Within PET-OMat-S (machine-learned potential), Ti₄Ru₅Al (P4/mmm) is found to have a Voigt–Reuss–Hill shear modulus of 104.5 GPa, a Young's modulus (Voigt–Reuss–Hill average) of 267.6 GPa, a stiffness matrix element C11 of 383.3 GPa, a stiffness matrix element C12 of 114.8 GPa, a stiffness matrix element C13 of 111.5 GPa and a stiffness matrix element C33 of 385.7 GPa.
Within evGW@r2SCAN, AlSH (P1) (on the lattice of GaSH) is found to have a computed minimum direct band gap of 4.842 eV.
Be2CuScTe4 (Aem2) was studied in DFT (PBEsol), where its ΔHf equals -0.4 eV per atom.
Within DFT (r2SCAN), LiBa₂CuAs₂ (P6̄m2) is found to have a ΔHf of -1.0 eV per atom.
Within evGW@r2SCAN, CCl2F2 (Fdd2) is found to have a computed minimum direct band gap of 11.16 eV.
Within DFT (PBEsol), NiPtIr₁₂ (P1̄) is found to have a lowest optical-branch frequency at the BZ center (negative for an imaginary mode) of 95.80 cm^-1.
ordered Zn₀.₈Hg₀.₂Se₀.₂Te₀.₈ (P1) (+2.4% equibiaxial strain in (001), other strain components zero) was studied in vdW-DF-cx, where its electron band mass equals 0.06 mₑ.
Within DFT (r2SCAN), NiTiO₃ (R32) (remark: not the ground state) is found to have a net magnetic moment μ of 0.4 μB/atom. As measured, NiTiO3 (R-3) has a saturation moment per atom of 0.446 μB (in a saturating field, 1.5 K, pulsed-field magnetisation).
Within hybrid DFT (HSE06), Ti₂Cu₂WRu₃ (P4mm) (remark: without LO-TO splitting) is found to have a highest phonon wavenumber at q = 0 (without LO–TO splitting) of 374 cm^-1.
Within DFT-LDA, Cu₄NiSn (C2) is found to have an average DOS within approximately ±0.2 eV of the Fermi level of 0.391 states/eV per atom.
C₄H₁₂CdI₂N₄O₄ (Fdd2) was studied in HSE06+D3(BJ), where its computed bandgap equals 4.8 eV.
Within DFT-LDA, In₄Al₂N₅As (P3m1) (remark: doubtful: it includes the strain energy of another functional's geometry) is found to have a ΔHf of -0.5 eV per atom.